{"compound": "orthorhombic Sn8CdAu(010) surface", "space_group": "No. 21", "system": "11.8 Å thick", "method": "PBEsol", "work function [eV]": 4.04}
{"compound": "TiTaW2", "space_group": "Cmm2", "system": "(010) surface, 4.5 Å film", "method": "r2SCAN", "work function [eV]": 4.69}
{"compound": "hexagonal PtRu(11-20) surface", "space_group": "No. 187", "system": "5.5 Å thick", "method": "r2SCAN", "work function [eV]": 4.96}
{"compound": "trigonal V2ZrN3(10-10) surface", "space_group": "No. 164", "system": "10.5 Å thick", "method": "PBEsol", "work function [eV]": 4.35}
{"compound": "monoclinic NiCo2Fe2(001) surface", "space_group": "No. 12", "system": "16.4 Å thick", "method": "PBE", "work function [eV]": 4.14}
{"compound": "monoclinic ReWSe4", "space_group": "No. 8", "system": "isolated sheet, 2L", "method": "r2SCAN", "work function [eV]": 4.23}
{"compound": "monoclinic NiCoGeSi(010) surface", "space_group": "No. 11", "system": "4.9 Å thick", "method": "LDA", "work function [eV]": 4.69}
{"compound": "HfSbCl", "space_group": "P3m1", "system": "sheet, 3 layers", "method": "PBE+D3(BJ)", "remark": "doubtful", "work function [eV]": 3.90}
{"compound": "orthorhombic WNbGe2Si2(010) surface", "space_group": "No. 38", "system": "9.4 Å thick", "method": "PBE", "work function [eV]": 4.20}
{"compound": "tetragonal Ru2YSi2(100) surface", "space_group": "No. 139", "system": "4.1 Å thick", "method": "PBEsol", "work function [eV]": 4.44}
{"compound": "orthorhombic AuNi2Ir(110) surface", "space_group": "No. 47", "system": "4.3 Å thick", "method": "PBEsol", "work function [eV]": 5.33}
{"compound": "cubic CdAgSb(110) surface", "space_group": "No. 216", "system": "9.3 Å thick", "method": "PBE", "work function [eV]": 4.29}
{"compound": "tetragonal WSi2(001) surface", "system": "15.6 Å thick", "method": "optB88-vdW", "work function [eV]": 4.70, "expt.": "WSi2 (I4/mmm): work function 4.7 eV (approximate mid-value of reported values)"}
{"compound": "hexagonal close-packed Mg(0001) surface", "system": "12.8 Å thick", "method": "LDA", "work function [eV]": 3.84, "expt.": "work function 3.84 eV (hcp, (0001) face)"}
{"compound": "monoclinic Zn2Ba3As4(010) surface", "space_group": "No. 12", "system": "6.8 Å thick", "method": "PBE", "remark": "doubtful", "work function [eV]": 3.09}
{"compound": "hexagonal SiC(10-10) surface", "space_group": "No. 194", "system": "12.4 Å thick", "method": "PBEsol", "work function [eV]": 5.97, "expt.": "SiC (4H, P63mc): work function 4.5 eV"}